Calculated properties

compound  space group  experimental value  theory  remark  volume [Å³/atom]
CuMnO2  I4122, #98  CuMnO2 (C2/m): volume 11.38 Å³/atom (diffraction)  r²SCAN  -  11.3
SrAs2SeS3  P1, #1  -  r²SCAN  -  27.8
Hg2NaRbBr6  R-3, #148  -  MACE-MPA-0 (machine-learned potential)  -  39.5
CoCrMn7  Fmm2, #42  -  MACE-MPA-0 (machine-learned potential)  -  11.2
Pt3Ru5  C2/m, #12  -  r²SCAN  -  14.2
RhCo3Nb4  Fmm2, #42  -  SevenNet-l3i5 (machine-learned potential)  -  14.9
PdCo2Si2  P4/mbm, #127  -  GGA-PBEsol  -  11.5
Mg3S2Se  Immm, #71  -  PET-OMAD-S (machine-learned potential)  -  18.3
Lu2VBiO8  I-4  -  HSE  -  12.1
Bi3Ag4Li2Rb6Sb  Cm, #8  -  GGA-PBEsol  -  34.8
Cd4SeS2Te  Cm, #8  -  LDA  -  27.3
ZnTe  R-3m  ZnTe (F-43m): volume 28.08 Å³/atom (diffraction)  HSE06+D3  -  28.3
MgPo  F-43m  -  GGA-PBEsol  -  36.5
Mo3TaSe8  Pmm2, #25  -  rev-vdW-DF2  -  20.8
ZrNiAl  P-62m  -  PET-OMat-S (machine-learned potential)  -  16.0
Bi3Cu4Sr4Sb  Imm2, #44  -  r²SCAN  -  27.3
Mn2FeV3Ge2N2  Fmm2, #42  -  GGA-PBEsol  doubtful  11.1
BaSr2Ag3O6  C2/m  -  GGA-PBEsol  -  15.1
Ag3Ba2Se2S2  I4/mmm, #139  -  GGA-PBEsol  -  24.0
PtCoIr2Ge4Si4  P2/m, #10  -  PET-OMat-S (machine-learned potential)  -  16.3
Ag6AsPO8  R3  -  HSE  doubtful  14.4
GaZnAgSe3  P1, #1  -  r²SCAN  -  24.2
Al6Rh2Co3Pt  Amm2, #38  -  PET-OMat-S (machine-learned potential)  -  12.8
FeAsTe  P21/c  -  r²SCAN  -  17.9
Ir2TbSi2  P4/nmm, #129  Ir2TbSi2 (I4/mmm): volume 16.22 Å³/atom (diffraction)  r²SCAN  -  16.6
PtOF2  Pca21, #29  -  HSE06+D3  -  11.5
dipotassium trisulfide  Cmc21, #36  volume 27.08 Å³/atom (diffraction)  HSE  -  28.0
Al2Co3Ni  P4/mmm, #123  -  r²SCAN  doubtful  11.3
strontium polonide  Fm-3m, #225  volume 39.23 Å³/atom (diffraction)  HSE  -  40.1
Ni4Ti3HfSi4  P-43m, #215  -  MACE-MPA-0 (machine-learned potential)  -  14.8
KSnH  Ama2  -  HSE  -  28.2
Ni2CoIr12  I4/m, #87  -  GGA-PBEsol  -  13.4